Simulation summary

compound, space group, system, functional, volume [Å³ per atom], expt.
rhombohedral Cd2SeTe, #160, -, PET-OMAD-S (machine-learned potential), 31.1, -
tetragonal strontium hydride bromide (SrHBr), #129, -, rev-vdW-DF2, 21.7, volume 21.99 Å³/atom (diffraction)
rock-salt scandium antimonide, -, -, r2SCAN, 25.4, volume 25.14 Å³/atom (diffraction)
C54 TiSi2, Fddd, +1.5% uniaxial strain along [010], LDA, 13.7, unstrained TiSi2 (Fddd): volume 14.14 Å³/atom (diffraction)
cubic RuCuAl, #216, -, rev-vdW-DF2, 15.2, -
stannite-type CZGS, -, -, LDA, 17.7, -
Al2NbRu3, P4/mmm, -, PET-OMAD-S (machine-learned potential), 14.0, -
cubic RuWMo2, #225, -, r2SCAN, 15.3, -
zinc-blende gallium(III) arsenide, -, -1% biaxial strain in the (001) plane, PET-MAD-S 1.6 (machine-learned potential), 22.6, unstrained GaAs (F-43m): volume 22.59 Å³/atom (diffraction)
hexagonal Ti2InC, #194, -, MACE-MPA-0 (machine-learned potential), 15.3, -
B4SbP3, P-43m, -, LDA, 12.7, -
rock-salt calcia, -, +1.6% uniaxial strain along [111], PBE, 14.3, "unstrained CaO (Fm-3m): volume 13.97 Å³/atom (293 K, diffraction)"
bcc chromium metal, -, at 8 GPa, PBEsol, 10.8, Cr (Im-3m) at ambient pressure: volume 11.99 Å³/atom (diffraction)
ceria (CeO2), Fm-3m, +2% biaxial strain in the (001) plane, SevenNet-0 (machine-learned potential), 14.0, "unstrained CeO2 (Fm-3m): volume 13.18 Å³/atom (298 K, diffraction)"
tetragonal diplatinum silicide, -, at 7.5 GPa, LDA, 14.5, Pt2Si (I4/mmm) at ambient pressure: volume 15.49 Å³/atom (diffraction)
tetragonal titanium orthosilicate (TiSiO4), #119, -, r2SCAN, 10.1, -